First-principles data

1. AgIn in P-6m2, -2% biaxial strain in the (11-20) plane: PBEsol density of states within about 0.2 eV of the Fermi level 0.295 states/eV per atom, mean Fermi velocity 11.02 10⁵ m/s, mean in-plane stress, positive in tension -1.879 GPa
2. Mo₂W₂S₃Se₅ in #8, (100) biaxial strain, ε = +2%: r2SCAN+D3(BJ) lattice constant a 26.02 Å, lattice constant b 3.315 Å, lattice constant c 5.742 Å, density 7.222 g/cm³, mean distance to the nearest neighbour 2.470 Å, shortest distance from S to its first shell of neighbours 2.416 Å
3. TiNbCuAl5 in P4/mmm, -2% biaxial strain in the (001) plane: r²SCAN volume 15.0 Å³ per atom
4. MoReSe₄ (molybdenum rhenium selenide), isolated sheet, in-plane uniaxial ε = -0.8%, ⊥ shortest lattice translation: r²SCAN work function 4.44 eV
5. ScGa₃N₄ (scandium gallium nitride) in #221, (110) biaxial strain, ε = +0.5%: SevenNet-l3i5 (machine-learned potential) lowest optical phonon at the zone centre (negative if imaginary) -84.68 cm⁻¹
6. TaZr₂NbSi₄ (tantalum zirconium niobium silicide) in #47: revTPSS density of states within about 0.2 eV of the Fermi level 0.479 states/eV per atom
7. ReMo₃S₇Se in #156, +2% (0001) biaxial strain, out-of-plane dimension fixed: PBE+D3(BJ) (remark: doubtful) density of states within about 0.4 eV of the Fermi level 0.266 states/eV per atom, spin polarisation near the Fermi level 18.49 %
8. dhcp Pd in #194, relaxed from P63/mmc: EAM (force field) volume 14.7 Å³ per atom [measured: Pd (Fm-3m): volume = 14.71 Å³/atom (diffraction)]
9. 2H delafossite CuYO₂, pressurized to 12 GPa: r2SCAN+rVV10 mean electron mass 0.76 electron masses
10. SnAsF in F-43m, at 3 GPa: PBE volume 19.4 Å³ per atom
11. wurtzite InSb, +0.8% uniaxial deformation along [11̄00]: mBJ (remark: doubtful: so small a gap may close between the k-points) calculated band gap 0.06 eV [measured: unstrained InSb (sphalerite, F-43m): band gap = 0.17 eV (300 K, direct)]
12. KBiTi₂O₆ (potassium bismuth titanium oxide) in #225: PBE volume 12.1 Å³ per atom